Crystal, Space group, Case, Functional, Remark, Result, measured
rhombohedral tin germanide (SnGe), R3m, under biaxial strain of +3% in the (0001) plane, DFT (PBEsol), -, N(E) within ~0.2 eV of EF 0.182 states/eV per atom; average in-plane stress (σxx + σyy)/2 (tensile > 0) 2.606 GPa, -
alpha-NiS, P63/mmc, -, DFT (r2SCAN), -, N(E) within ~0.2 eV of EF 0.642 states/eV per atom; ⟨vF⟩ 3.511 10⁵ m/s, -
orthorhombic BaTiO3, -, under biaxial strain of -2.4% in the (001) plane, PBE0, -, calculated lowest direct bandgap 4.539 eV, "unstrained BaTiO3 (tetragonal, P4mm): smallest direct gap = 3.05 eV (single crystal, 298 K, from k^2 extrapolation, optical absorption edge)"
orthorhombic Fe3Co2Pt intermetallic, Imma, under biaxial strain of +0.5% in the (001) plane, DFT (PBE), -, cell volume per atom 12.4 Å³/atom, -
NbAs2, C2/m, started as C2/m, DFT (r2SCAN), -, calculated band gap Eg 0.00 eV, "band gap = 0 eV (a metal, no gap)"
rhombohedral yttrium scandium indium nitride (YSc2InN4), R3m, under biaxial strain of -1.2% in the (0001) plane, DFT (PBEsol), -, calculated lowest direct bandgap 1.381 eV, -
cubic Dy2IrNi intermetallic, Fm-3m, "uniaxial [001] strain of +1.5%, laterally clamped", DFT (PBEsol), -, largest local magnetic moment (spin contribution) 4.691 Bohr magnetons, -
orthorhombic HfPbSi2O8, Pmmm, under 7.5 GPa, PET-OMAD-S (machine-learned potential), -, cell volume per atom 10.4 Å³/atom, -
trigonal cadmium mercury sulfide (Cd2HgS3), P3m1, -, PET-MAD-S 1.6 (machine-learned potential), -, elastic constant C44 11.43 GPa; isotropic Poisson ratio (VRH) 0.394; longitudinal sound velocity vl (polycrystalline) 3.682 km s⁻¹; shear sound speed (polycrystalline) 1.543 km s⁻¹; elastic-constant Debye temperature TD 176.2 K, -
molybdenum selenide (MoSe2), -, "2D slab, uniaxial strain εyy = +1.2%, y in-plane and ⊥ shortest lattice vector", PW91, -, electron effective mass m* 0.51 mₑ, -
rhombohedral manganese zinc selenide (MnZnSe2), R3m, -, DFT (PBEsol), not the ground state; doubtful: it includes the strain energy of another functional's geometry, enthalpy of formation -0.42 eV atom⁻¹, -
monoclinic platinum palladium nickel silicide (PtPd2Ni5Si8), Pm, under biaxial strain of -4.5% in the (100) plane, PET-OMat-S (machine-learned potential), -, E_strain 34.99 meV per atom; average in-plane stress (σxx + σyy)/2 (tensile > 0) -9.920 GPa, -
tetragonal ScAsO4, I-4, same cell size and shape as ScPO4, PBE0, -, calculated band gap Eg 7.20 eV, -
CdCl2-type NiCl2, -, under 4.5 GPa, LDA+U, -, net magnetization 0.67 μB/atom, -
GaBi, R-3m, -, DFT (r2SCAN), -, N(E) within ~0.2 eV of EF 0.544 states/eV per atom, -
cubic Ni4SiGeO8, F-43m, under biaxial strain of -4.5% in the (001) plane, DFT-LDA, -, net magnetization 0.57 μB/atom, -
hexagonal Ru6GaSn intermetallic, P-6m2, -, DFT (PBEsol), -, N(E) within ~0.2 eV of EF 1.459 states/eV per atom; spin polarization near the Fermi level 2.81 %; largest local magnetic moment (spin contribution) 0.246 Bohr magnetons, -
trigonal lithium aluminum oxide (LiAlO2), P3m1, -, HSE06@PBE, -, calculated lowest direct bandgap 3.705 eV, -
cubic perovskite KNiF3, -, under biaxial strain of +1.5% in the (001) plane, MACE-MPA-0 (machine-learned potential), not the ground state; without LO-TO splitting, maximum zone-center phonon frequency (no LO-TO splitting) 416 cm^-1, "unstrained KNiF3 (cubic perovskite, Pm-3m): highest zone-centre phonon = 458 cm⁻¹ (highest of three infrared-active f1u modes, infrared absorption)"
orthorhombic Fe2PtNi intermetallic, Cmmm, -, DFT-LDA, -, N(E) within ~0.2 eV of EF 0.650 states/eV per atom; ⟨vF⟩ 4.169 10⁵ m/s; spin polarization near the Fermi level -38.55 %; largest local magnetic moment (spin contribution) 2.671 Bohr magnetons, -
orthorhombic nickel gallium oxide (Ni2Ga4O9), Pbam, -, PBE+U, -, lattice constant a 7.532 Å; b lattice parameter 8.270 Å; lattice constant c 6.353 Å, -
rhombohedral SbAlP2, R3m, -, DFT (PBE), -, enthalpy of formation -0.09 eV atom⁻¹, -
Cd2SSe, R3m, +0.5% biaxial strain in the (0001) plane, WC, -, hole effective mass mh* harmonically averaged over directions 0.183 mₑ, -
h-BN, P63/mmc, "uniaxial [11-20] strain of +1.6%, laterally clamped", DFT-LDA, doubtful, hole effective mass mh* harmonically averaged over directions 0.896 mₑ, -
orthorhombic Ag3Cu2NiSn2 intermetallic, Pmm2, under biaxial strain of -0.75% in the (001) plane, DFT (r2SCAN), -, lattice constant a 4.468 Å; b lattice parameter 5.665 Å; lattice constant c 5.114 Å; ρ 9.580 g/cm^3; average nearest-neighbor distance ⟨dNN⟩ 2.706 Å; shortest Cu–neighbor distance in the first coordination shell 2.648 Å, -
tetragonal Co2ZnSn intermetallic, P4/mmm, ferromagnetic (110) sheets with alternating magnetization, DFT-LDA, -, N(E) within ~0.4 eV of EF 0.712 states/eV per atom; largest local magnetic moment (spin contribution) 0.008 Bohr magnetons, -
tetragonal tantalum molybdenum nitride (TaMoN), P4/nmm, "uniaxial [100] strain of +1.6%, laterally clamped", DFT (PBE), -, N(E) within ~0.2 eV of EF 0.269 states/eV per atom; E_strain 5.168 meV per atom; axial stress under uniaxial loading (tensile positive) 8.302 GPa, -
ReNbS2Te2, -, 2D slab, DFT (PBEsol), -, lattice constant a 3.336 Å; b lattice parameter 5.775 Å; average nearest-neighbor distance ⟨dNN⟩ 2.500 Å; distance between the outermost atomic planes 3.449 Å; shortest S–neighbor distance in the first coordination shell 2.397 Å; longest S–neighbour distance in the first coordination sphere 2.457 Å, -
tetragonal gallium aluminum arsenide (Ga5AlAs6), P-4m2, under 6 GPa, DFT (r2SCAN), -, hole effective mass mh* harmonically averaged over directions 0.177 mₑ, -
Al2PSb, P3m1, -, DFT (PBE), -, elastic constant C33 132.2 GPa; elastic constant C44 28.04 GPa; isotropic Poisson ratio (VRH) 0.262; empirical Vickers hardness estimate 5.212 GPa; longitudinal sound velocity vl (polycrystalline) 5.611 km s⁻¹; shear sound speed (polycrystalline) 3.186 km s⁻¹, -
rhombohedral lanthanum manganese oxide (LaMnO3), R-3c, -, WC, -, net magnetization 0.80 μB/atom, -
orthorhombic PtAgCuAl intermetallic, Pmmm, -, DFT (PBE), -, N(E) within ~0.2 eV of EF 0.374 states/eV per atom; ⟨vF⟩ 7.055 10⁵ m/s, -